When Ba2GeSb2 in P21/c is calculated with HSE06, the calculated least direct gap is 0.92 eV. We ran HSE06 on aluminum phosphate (AlPO4) in P21 and found that its calculated least direct gap is 7.36 eV, its density is 2.11 g/cm³ and its energy above competing phases is -101 meV/atom. When AlPO4 (trigonal, P3121) is measured, the density is 2.556 g/cm³ (single crystal, 298 K). When ZrGe2O6 in P-31m is calculated with HSE06, the calculated least direct gap is 5.50 eV and the calculated band gap with spin-orbit coupling is 5.32 eV. When Ag2TeS3 in Cc is calculated with HSE06, the calculated least direct gap is 1.95 eV. When KDyTe2 in R-3m is calculated with HSE06 (remark: 4f levels left out), the calculated least direct gap is 3.02 eV and the calculated band gap with spin-orbit coupling is 1.67 eV. When Ba2CeO4 in Pbam is calculated with HSE06, the calculated least direct gap is 4.27 eV and the calculated band gap with spin-orbit coupling is 4.01 eV. We ran HSE06 on Cu2CdGeTe2S2 in C2 and found that its calculated least direct gap is 1.10 eV. We ran HSE06 on Cs6SBr4 in R-3c and found that its calculated least direct gap is 2.97 eV. When InGaSnTe in Cc is calculated with HSE06, the calculated least direct gap is 0.46 eV. We ran HSEsol on Cu3In2GaSe6 in C2 and found that its calculated least direct gap is 0.99 eV, its density is 5.78 g/cm³ and its energy above competing phases is 3 meV/atom. When CdTi(BO3)2 in R-3 is calculated with HSE06, the calculated least direct gap is 4.59 eV and the calculated band gap with spin-orbit coupling is 4.46 eV. When Al2GeTe in I-42d is calculated with r²SCANh, the calculated least direct gap is 1.77 eV, the calculated band gap with spin-orbit coupling is 1.62 eV, the density is 3.97 g/cm³ and the energy above competing phases is -10 meV/atom. When CdZn3Te4 in I-42m is calculated with HSE06, the calculated least direct gap is 2.00 eV and the calculated band gap with spin-orbit coupling is 1.69 eV. When BaTiN2 in P21/c is calculated with HSE06, the calculated least direct gap is 2.64 eV and the calculated band gap with spin-orbit coupling is 2.64 eV. We ran HSE06 on Ag3InF6 in P21/c and found that its calculated least direct gap is 2.74 eV and its calculated band gap with spin-orbit coupling is 2.65 eV. When Mg2CdZnSe4 in I-42m is calculated with HSE06, the calculated least direct gap is 2.72 eV. When PbMgO3 in R3c is calculated with HSE06, the calculated least direct gap is 2.10 eV. When CuIn5Se8 in P-42m is calculated with HSE06, the calculated least direct gap is 1.12 eV and the calculated band gap with spin-orbit coupling is 1.05 eV. In the lab, CuIn5Se8 (P-42m) shows a band gap of 1.32 eV (film). When rubidium tin bromide (RbSnBr3) in Pnma is calculated with HSE06, the calculated least direct gap is 3.43 eV. We ran HSE06 on Cs2HoF5 in Pnma (remark: 4f levels left out) and found that its calculated least direct gap is 8.80 eV. When CuInSnSe4 in I-4 is calculated with r²SCANh, the calculated least direct gap is 1.32 eV, the calculated band gap with spin-orbit coupling is 1.24 eV, the density is 5.39 g/cm³ and the energy above competing phases is 5 meV/atom. Experiment gives CuInSnSe4 (tetragonal) a band gap of 0.71 eV and a density of 5.58 g/cm³ (calculated from X-ray cell). When Al4C2SeS in P3m1 is calculated with HSE06, the calculated least direct gap is 4.05 eV, the calculated band gap with spin-orbit coupling is 3.32 eV, the density is 2.93 g/cm³ and the energy above competing phases is -21 meV/atom. When CaY2Te4 in C2/m is calculated with HSE06, the calculated least direct gap is 1.86 eV and the calculated band gap with spin-orbit coupling is 1.22 eV. We ran HSE06 on Cu2GaAlTe4 in I-4 and found that its calculated least direct gap is 1.66 eV and its calculated band gap with spin-orbit coupling is 1.34 eV. As measured, Cu2GaAlTe4 (alloy, I-42d) has a band gap of 1.65 eV (film, optical absorption) and a band gap of 1.42 eV (nanostructure).